We ran DFT (r2SCAN) on Bi12SnO20 in I23 (-1.2% uniaxial strain along [111]) (remark: without LO-TO splitting) and found that its ω$_{max}$(Γ) is 644 cm⁻¹.

We ran MACE-MPA-0 (machine-learned potential) on BaEuIr2Ge6 in Amm2 (remark: without LO-TO splitting) and found that its ω$_{max}$(Γ) is 232 cm⁻¹.

We ran DFT (r2SCAN) on CaMgSi$_2$N$_4$ in I$\bar{4}$ (remark: without LO-TO splitting) and found that its ω$_{max}$(Γ) is 906 cm⁻¹.

We ran DFT (r2SCAN) on LuAlWO$_6$ in P312 (remark: without LO-TO splitting) and found that its ω$_{max}$(Γ) is 829 cm⁻¹.

We ran DFT (r2SCAN) on BaWAs$_3$ in C2/m (remark: without LO-TO splitting) and found that its ω$_{max}$(Γ) is 284 cm⁻¹.

We ran PET-OMAD-S (machine-learned potential) on CaLaAsTe in R3m (remark: without LO-TO splitting) and found that its ω$_{max}$(Γ) is 192 cm⁻¹.

When Ga$_2$Al$_2$PAs$_3$ in Amm2 is calculated with DFT (r2SCAN) (remark: without LO-TO splitting), the ω$_{max}$(Γ) is 412 cm⁻¹.

When Cd2Hg2SeTe3 in P3m1 is calculated with PET-OMat-S (machine-learned potential) (remark: without LO-TO splitting), the ω$_{max}$(Γ) is 155 cm⁻¹.

We ran DFT (r2SCAN) on Pb$_2$HfTiO$_6$ in Imm2 (under 8 GPa pressure) (remark: without LO-TO splitting) and found that its ω$_{max}$(Γ) is 853 cm⁻¹.

We ran optPBE-vdW on SnPb5S6 in P-31m (remark: without LO-TO splitting) and found that its ω$_{max}$(Γ) is 232 cm⁻¹.

When NiCo$_2$In$_3$ in P4/mmm is calculated with HSE12s (remark: doubtful; without LO-TO splitting), the ω$_{max}$(Γ) is 175 cm⁻¹.

We ran DFT-PBEsol on Sc$_2$InN$_3$ in P$\bar{3}$m1 (ε_[0001] = -0.5%, uniaxial) (remark: without LO-TO splitting) and found that its ω$_{max}$(Γ) is 617 cm⁻¹.

We ran DFT-PBEsol on Ti$_8$Si$_5$C in I$\bar{4}$ (remark: without LO-TO splitting) and found that its ω$_{max}$(Γ) is 547 cm⁻¹.

When Ca$_4$Mg$_2$SbAsBi$_2$ in Cm is calculated with DFT (r2SCAN) (remark: without LO-TO splitting), the ω$_{max}$(Γ) is 272 cm⁻¹.

When Ca3Ga2O6 in I4/mmm (at 6 GPa) is calculated with r2SCAN+D3(BJ)-ATM (remark: without LO-TO splitting), the ω$_{max}$(Γ) is 739 cm⁻¹.

We ran DFT-PBEsol on Lu2BiSbO6 in R3 (remark: without LO-TO splitting) and found that its ω$_{max}$(Γ) is 642 cm⁻¹.

We ran PET-OMAD-S (machine-learned potential) on D022 TaAl3 in I4/mmm (remark: without LO-TO splitting) and found that its ω$_{max}$(Γ) is 339 cm⁻¹.

When MgZn$_3$Se$_4$ in P$\bar{4}$3m (in the MgZn$_3$S$_4$ lattice) is calculated with DFT-PBEsol (remark: without LO-TO splitting), the ω$_{max}$(Γ) is 376 cm⁻¹.

We ran PET-OMAD-S (machine-learned potential) on TiSi in P4/mmm (remark: without LO-TO splitting) and found that its ω$_{max}$(Γ) is 355 cm⁻¹.

When NbMo$_2$Si$_6$ in C222 (ε$_{biax}$ = -1% in the (001) plane) is calculated with DFT (r2SCAN) (remark: without LO-TO splitting), the ω$_{max}$(Γ) is 425 cm⁻¹.

When hexagonal diamond Si (+1% strain along [0001], no Poisson relaxation) is calculated with GFN1-xTB (tight binding) (remark: without LO-TO splitting), the ω$_{max}$(Γ) is 433 cm⁻¹. Experimentally, unstrained Si (4-layer polytype, P63/mmc) has a highest zone-centre phonon of 516 cm⁻¹ (powder, Raman at room temperature).

We ran DFT (r2SCAN) on KSe$_8$ in I$\bar{4}$m2 (remark: doubtful: it relaxed to a cell whose proportions differ from the given one's by over 8%; without LO-TO splitting) and found that its ω$_{max}$(Γ) is 340 cm⁻¹.

We ran PET-OMAD-S (machine-learned potential) on CuGeAsTe in R3m (in the CuSiAsTe lattice) (remark: without LO-TO splitting) and found that its ω$_{max}$(Γ) is 264 cm⁻¹.

We ran MACE-MPA-0 (machine-learned potential) on NiAuIn$_2$ in P4/mmm (under 10 GPa pressure) (remark: without LO-TO splitting) and found that its ω$_{max}$(Γ) is 184 cm⁻¹.